Compound; Symmetry; Case; Functional; Remark; Result; lab value
LuAuPd4; F-43m; -; PET-OMat-S (machine-learned potential); -; volume 17 A^3/atom; -
RbPuCO5; P63/mmc, no. 194; -; r²SCAN; -; largest atomic spin magnetic moment 2.427 μB; -
HfZrIr2Co2In2; P-4m2, no. 115; (001) plane strained biaxially by -2.4%, remaining dimensions unchanged; GGA-PBEsol; -; "electronic density of states near the Fermi level (within about 0.2 eV) 0.474 states/eV per atom; spin polarisation in the vicinity of the Fermi level 29.06 %; largest atomic spin magnetic moment 0.865 μB; magnetocrystalline anisotropy energy E_MCA (positive favors an easy axis) -0.066 meV per atom; K_u -0.693 MJ/m³; orbital contribution to the magnetic moment of the most magnetic element 0.019 μB"; -
Au4In3Sn3Sb2; R3m, no. 160; +0.5% (0001) biaxial strain; PET-OMAD-S (machine-learned potential); -; volume 25 A^3/atom; -
Cr3Hf2Ta3C8; P2/m, no. 10; +4.5% [001] uniaxial strain; PET-OMat-S (machine-learned potential); -; volume 11 A^3/atom; -
Ni5GaSe2; I4/mmm, no. 139; -; r2SCAN+rVV10; -; "a 3.549 Å; cell length c 18.30 Å; calculated density 7.508 g/cm3; average nearest-neighbor distance 2.353 Å; shortest Ga–neighbor distance in the first coordination shell 2.502 Å; maximum first-shell bond length around gallium 2.509 Å"; -
Ta3Sn; Pm-3n, no. 223; -1% (110) biaxial strain; CHGNet 0.3.0 (machine-learned potential); -; "E_strained − E_unstrained 1.766 meV per atom; mean in-plane stress (negative in compression) -1.580 GPa"; -
VCr2GaO6; R3, no. 146; -; HSE; not the ground state; largest atomic spin magnetic moment 2.923 μB; -
Ru3Pt; Imm2, no. 44; -; HSE; -; "electronic density of states near the Fermi level (within about 0.2 eV) 0.784 states/eV per atom; mean magnitude of the group velocity on the Fermi surface 5.062 10⁵ m/s"; -
C6H6N2O2Te; P-1, no. 2; at 0.5 GPa; DSH; -; calculated direct gap E_g,dir 4.120 eV; -
Rb2CdGeTe4; I-42m, no. 121; -; r²SCAN; -; ΔE_f -0.7 eV atom⁻¹; -
GaP; Pa-3; on the lattice of GaAs; r²SCAN; -; "Hill shear modulus 51.09 GPa; Hill-averaged Young's modulus 111.3 GPa; c11 115.6 GPa; c12 9.94 GPa; c44 49.97 GPa"; unstrained GaP (F-43m): shear modulus 55.3 GPa (isotropic average of measured elastic constants), Young's modulus 139 GPa (polycrystal, 298 K)
URhAl; P-62m, no. 189; -; optB88-vdW; -; "electronic density of states near the Fermi level (within about 0.2 eV) 1.589 states/eV per atom; spin polarisation in the vicinity of the Fermi level 48.34 %; largest atomic spin magnetic moment 1.771 μB"; ordered moment 0.94 μB (ZrNiAl type, for U, polarized neutron diffraction)
Ca5Bi2O2; P4/mmm, no. 123; +2.4% (001) biaxial strain; RS-DDH; -; "strong optical absorption onset E_onset at 10 μm⁻¹ 2.011 eV; optical reflectivity at a wavelength of 589 nm 29.60 %; n(589 nm) 3.284; optical constant k at λ = 589 nm 0.553; n(193 nm) 1.297; optical constant k at λ = 193 nm 1.670"; -
FeIr3Ga2; P4/mmm; +1% biaxial strain in the (110) plane; SevenNet-0 (machine-learned potential); -; volume 14 A^3/atom; -
CdHfO3; R-3, no. 148; -; GGA-PBEsol; -; "c33 181.6 GPa; c44 34.23 GPa; polycrystalline Poisson's ratio ν (Hill average) 0.360; aggregate compressional wave velocity V_P 5.022 km s⁻¹; speed of sound (shear waves, polycrystal) 2.351 km s⁻¹; elastic Debye temperature θ_D 335.2 K"; -